{"formula": "trigonal Eu2Cu12P7", "sg": "P-3, #147", "xc": "PBE+U", "unit-cell parameter a [angstrom]": 9.524, "lattice constant c [angstrom]": 3.919}
{"formula": "orthorhombic ordered Hf0.4Zr0.2Ti0.4N", "sg": "Imm2, #44", "case": "-1.6% biaxial strain in the (100) plane", "xc": "r2SCAN meta-GGA", "volume [Å³ per atom]": 10.7}
{"formula": "4H diamond (C)", "sg": "P63/mmc", "case": "-0.8% uniaxial strain along [0001]", "xc": "Tersoff (force field)", "volume [Å³ per atom]": 5.6, "lab value": "unstrained C (Fd-3m): volume = 5.67 Å³/atom (323 K, diffraction)"}
{"formula": "WS2", "sg": "P63/mmc", "xc": "HSE06 hybrid DFT", "calculated VBM–CBM gap [eV]": 1.42, "lab value": "band gap = 1.35 eV (indirect)"}
{"formula": "ilmenite-type LiNbO3", "xc": "r2SCAN meta-GGA", "volume [Å³ per atom]": 11.1, "lab value": "volume = 11.26 Å³/atom (diffraction)"}
{"formula": "Nb5CN4", "sg": "R-3m", "case": "at 3 GPa", "xc": "WC", "mean density of states in a window of roughly ±0.2 eV centred on EF [states/eV per atom]": 0.417}
{"formula": "monoclinic CoPtAl5", "sg": "Cm, #8", "xc": "DFT (PBE)", "mean density of states in a window of roughly ±0.2 eV centred on EF [states/eV per atom]": 0.403}
{"formula": "TaAsBr", "case": "sheet", "xc": "rVV10", "remark": "doubtful", "electron work function [eV]": 4.03}